Simulation summary

CrVCdO4 (Cmcm)
functional: r2SCAN
maximum atom-resolved spin moment: 3.730 μ_B

SnNiO2Cl2, ultrathin sheet
functional: rSCAN
maximum atom-resolved spin moment: 1.606 μ_B

TiV2NbO8 (Cmmm)
functional: PBEsol
remark: doubtful: differences from other cells or methods may come from unequal k-meshes, smearings or other settings
maximum atom-resolved spin moment: 1.020 μ_B

NiAsP4 (Pna21)
functional: PBE
maximum atom-resolved spin moment: 0.000 μ_B

HfNiO3 (R3c), in the unit cell of NiTiO3
functional: revPBE
maximum atom-resolved spin moment: 1.414 μ_B

Ag2VSiO5 (P4/nmm)
functional: r2SCAN
maximum atom-resolved spin moment: 1.040 μ_B

Mn2Ca3O6 (R-3c)
functional: r2SCAN
maximum atom-resolved spin moment: 4.400 μ_B

VHfO4 (Pmc21)
functional: HSEsol
maximum atom-resolved spin moment: 0.771 μ_B

MnCoSn2O6 (R3)
functional: PBEsol
remark: not the ground state
maximum atom-resolved spin moment: 3.977 μ_B

Sr2NbRuO6 (I4/m)
functional: RPBE
maximum atom-resolved spin moment: 0.592 μ_B

NiRu2Sr3O9 (Cmcm)
functional: PBE+U
maximum atom-resolved spin moment: 1.800 μ_B

WZrCuO6 (P42nm)
functional: PBEsol
maximum atom-resolved spin moment: 0.595 μ_B

CoAg2Li4O4 (P42/nmc)
functional: PBE+U
maximum atom-resolved spin moment: 2.660 μ_B

CoCu3Al5 (P2/m), at 4 GPa
functional: PW91
remark: doubtful
maximum atom-resolved spin moment: 0.217 μ_B

PbVCs2Br6 (Fm-3m)
functional: LAK
maximum atom-resolved spin moment: 2.640 μ_B

antifluorite K2ReBr6 (Fm-3m)
functional: PBEsol
remark: not the ground state
maximum atom-resolved spin moment: 2.162 μ_B

calcium pyrovanadate (P-1)
functional: r2SCAN
maximum atom-resolved spin moment: 0.000 μ_B

Li3SbNi2O6 (C2/m), C2/m order with 67% unlike pairs
functional: PBE
maximum atom-resolved spin moment: 1.541 μ_B
measured: Li3SbNi2O6 (C2/m): ordered moment 1.62 μB (for Ni, at a low temperature, by neutron diffraction, on a powder)

VLi4CO6 (C2)
functional: r2SCAN
remark: doubtful
maximum atom-resolved spin moment: 0.711 μ_B

Ba3Cr2O7 (Cmce)
functional: PBE+U
maximum atom-resolved spin moment: 2.120 μ_B

BiMnCs (P4/nmm)
functional: r2SCAN
maximum atom-resolved spin moment: 4.308 μ_B
measured: ordered moment 4.33 μB (for Mn, at 8.5 K, by neutron diffraction, on a powder)

VBaGe2O7 (Cmcm)
functional: PBE+U
maximum atom-resolved spin moment: 1.070 μ_B

CoMnC2O6 (R-3)
functional: PBE
maximum atom-resolved spin moment: 4.475 μ_B

VTaO4 (Cmc21)
functional: r2SCAN
remark: not the ground state
maximum atom-resolved spin moment: 1.570 μ_B